Simulation summary

Compound	Space group	Theory	V/N [Å³/atom]	expt.
C6H16Cu2N2O12	P-1	r²SCAN+D3(BJ)	9	volume = 9.22 Å³/atom (293 K, diffraction)